First-principles data

* (11-20)-oriented YNa<sub>3</sub>Cl<sub>6</sub> surface (space group R-3), 10.5 Å slab: r²SCAN valence band maximum below the vacuum level 7.32 eV
* InAl<sub>3</sub>N<sub>4</sub> (space group Pm-3m): MACE-MPA-0 (machine-learned potential) heat of formation -0.65 eV/atom
* Sb<sub>4</sub>S<sub>3</sub>Te<sub>3</sub> (space group P1), Bi on the Te site (Bi<sub>Te</sub>) (site 3 of 3), substituted fraction x = 1/9: PBE+D3(BJ) substitution energy E<sub>sub</sub> 0.54 eV
* Al<sub>3</sub>Ga<sub>2</sub>As<sub>5</sub> (space group Cm), Si on the Ga site (Si<sub>Ga</sub>) (site 2 of 2), substituted fraction x = 1/6: PBE+D3 calculated widest band gap in the vicinity of the Fermi level 0.571 eV, calculated E<sub>LUMO</sub> − E<sub>HOMO</sub> 0.000 eV
* Pt<sub>2</sub>Sn<sub>2</sub>S<sub>7</sub>Se (space group P3m1), neutral vacancy on the Sn sublattice (V<sub>Sn</sub>) (next to 6 S), supercell size: 36 atoms, reference: pure elements: PBE+D3(BJ) formation enthalpy 5.37 eV
* (010)-oriented LiBC<sub>5</sub> surface (space group Amm2), 7.6 Å slab: GGA-PBE valence band maximum below the vacuum level 5.27 eV
* (100)-oriented Fe<sub>2</sub>CsSiAs surface (space group I4mm), 5.5 Å slab: GGA-PBE net magnetization 0.80 μB/atom
* MoHfCN (space group P3m1), Zr on the Hf site (Zr<sub>Hf</sub>), substituted fraction x = 1/9: GGA-PBE (remark: doubtful: it includes the strain energy of another functional's geometry) substitution energy E<sub>sub</sub> 0.10 eV
* (010)-oriented CoFe<sub>3</sub> surface (space group Cmmm), 5.9 Å slab: GGA-PBEsol average distance from each atom to its closest neighbor 2.394 Å, z<sub>max</sub> − z<sub>min</sub> of the slab's atomic positions 3.995 Å, minimum distance between any two atoms 2.345 Å
* Bi2TeSe (space group P3m1), I substituting for Se (site 1 of 3), 1 in 9: r²SCAN+D4 (remark: doubtful: the moment doesn't fit the electron count, so bands are partly filled on this k-mesh) calculated E<sub>LUMO</sub> − E<sub>HOMO</sub> 0.000 eV
* NaAg2 (space group P6/mmm), Cu substituting for Ag, 1 in 18: GGA-PBEsol unit cell dimension a 4.828 Å, cell length c 2.797 Å, avg. dopant–NN distance (11 neighbors) 2.926 Å, atomic volume change ΔΩ/Ω<sub>0</sub> -1.280 %
* Ga<sub>5</sub>Ba (space group P6/mmm): r²SCAN unit cell dimension a 4.579 Å, cell length c 7.410 Å, ρ 5.997 g/cm^3, average distance from each atom to its closest neighbor 2.846 Å, average distance from Ga to its 7 nearest neighbors 2.840 Å
* Ge<sub>2</sub>BiSbTe<sub>5</sub> (space group Cm): GGA-PBE average volume per atom 33.0 Å3/atom
* AlRe<sub>2</sub> (space group I4/mmm), Ti on the Re site (Ti<sub>Re</sub>), substituted fraction x = 1/18: LDA (remark: doubtful: it includes the strain energy of another functional's geometry) substitution energy E<sub>sub</sub> -0.07 eV
* Zn<sub>2</sub>MgO<sub>3</sub> (space group Cm): HSE calculated band gap 3.11 eV [observed: Zn2MgO3 (alloy, P63mc): band gap 3.99 eV (film, optical transmission)]
* (010)-oriented Mo<sub>2</sub>W<sub>2</sub>Nb surface (space group Cm), 4.5 Å slab: GGA-PBE E<sub>surf</sub> 2.85 J m-2
* CoNi2 (space group P-3m1), (0001) surface, 6.0 Å film: vdW-DF electronic density of states near the Fermi level (within about 0.2 eV) 1.377 states/eV per atom, spin polarization around the Fermi energy -79.25 %, highest spin magnetic moment among all atomic sites 1.744 Bohr magnetons
* Al<sub>3</sub>Ga<sub>3</sub>PSb<sub>5</sub> (space group P3m1), neutral vacancy on the Ga sublattice (V<sub>Ga</sub>) (site 2 of 3), simulation box of 36 atoms: LDA (remark: doubtful) total spin moment per cell 0.401 Bohr magnetons, highest spin magnetic moment among all atomic sites 0.028 Bohr magnetons
* Zr<sub>7</sub>HfN<sub>8</sub> (space group I4/mmm): rSCAN electronic density of states near the Fermi level (within about 0.4 eV) 0.314 states/eV per atom
* (10-10)-oriented AlInAs<sub>2</sub> surface (space group P-3m1), 6.7 Å slab: GGA-PBEsol E<sub>surf</sub> 0.60 J m-2
* NiPt<sub>5</sub>V<sub>2</sub>Si<sub>8</sub> (space group Pm): r²SCAN ρ 9.723 g/cm^3, average distance from each atom to its closest neighbor 2.405 Å, unit cell dimension a 5.483 Å, unit-cell edge length b 6.882 Å, cell length c 6.159 Å, angle β between the conventional lattice vectors a and c 90.23 degrees
* TaAsO<sub>5</sub> (space group C2/c): r²SCAN ρ 5.854 g/cm^3, average distance from each atom to its closest neighbor 1.754 Å, unit cell dimension a 7.716 Å, unit-cell edge length b 7.544 Å, cell length c 7.522 Å, angle β between the conventional lattice vectors a and c 119.5 degrees
* AlIn<sub>3</sub>P<sub>4</sub> (space group Cm): GGA-PBE average volume per atom 24.9 Å3/atom
* AlGa<sub>2</sub>AsSb<sub>2</sub> (space group P3m1), neutral Al-on-As antisite defect (Al<sub>As</sub>), simulation box of 24 atoms: r²SCAN mean outward displacement of first-shell atoms from the defect site -0.004 Å, maximum host-atom displacement Δr<sub>max</sub> 0.074 Å
* (110)-oriented AlRu<sub>2</sub>Ta surface (space group P4/mmm), 4.4 Å slab: GGA-PBEsol electronic density of states near the Fermi level (within about 0.2 eV) 0.935 states/eV per atom
* Sc<sub>2</sub>BiSbSe<sub>2</sub>Te<sub>4</sub> (space group Pm): GGA-PBE electron band mass 0.40 m_e
* Ge<sub>3</sub>Si<sub>3</sub>N<sub>8</sub> (space group Pm), Ga on the Ge site (Ga<sub>Ge</sub>) (site 2 of 3), substituted fraction x = 1/6: GGA-PBE (remark: doubtful: the moment doesn't fit the electron count, so bands are partly filled on this k-mesh) total spin moment per cell 0.700 Bohr magnetons, highest spin magnetic moment among all atomic sites 0.129 Bohr magnetons
* (110)-oriented Mo<sub>6</sub>C<sub>5</sub> surface (space group C2/m), 8.9 Å slab: GGA-PBE average distance from each atom to its closest neighbor 2.014 Å, z<sub>max</sub> − z<sub>min</sub> of the slab's atomic positions 7.475 Å, minimum distance between any two atoms 1.951 Å
* SnGe2Si3N8 (space group C2), In substituting for Si (site 2 of 2), 1 in 6: PBE+D3 calculated widest band gap in the vicinity of the Fermi level 1.736 eV, calculated E<sub>LUMO</sub> − E<sub>HOMO</sub> 0.028 eV
* (110)-oriented cubic K<sub>3</sub>Sb surface, 17.4 Å slab: LDA E<sub>surf</sub> 0.31 J m-2
* CdPbSSe (space group R3m), Zn substituting for Cd, 1 in 7: SevenNet-0 (machine-learned potential) substitution energy E<sub>sub</sub> 0.18 eV
* PbGe (space group F-43m), neutral Pb-on-Ge antisite defect (Pb<sub>Ge</sub>), Pb-rich limit, 32-atom supercell: vdW-DF-C09 (remark: doubtful: it includes the strain energy of another functional's geometry) formation enthalpy 0.80 eV